ErCoGa (Pnma): theory against experiment

### Volume
| source | value | notes |
|---|---|---|
| measured | 17.64 Å³/atom | diffraction |
| r2SCAN | 17.51 Å³/atom | calculated |
| r2SCAN+rVV10 | 17.25 Å³/atom | calculated |
| PBE | 17.26 Å³/atom | calculated |
| PBEsol | 16.61 Å³/atom | calculated |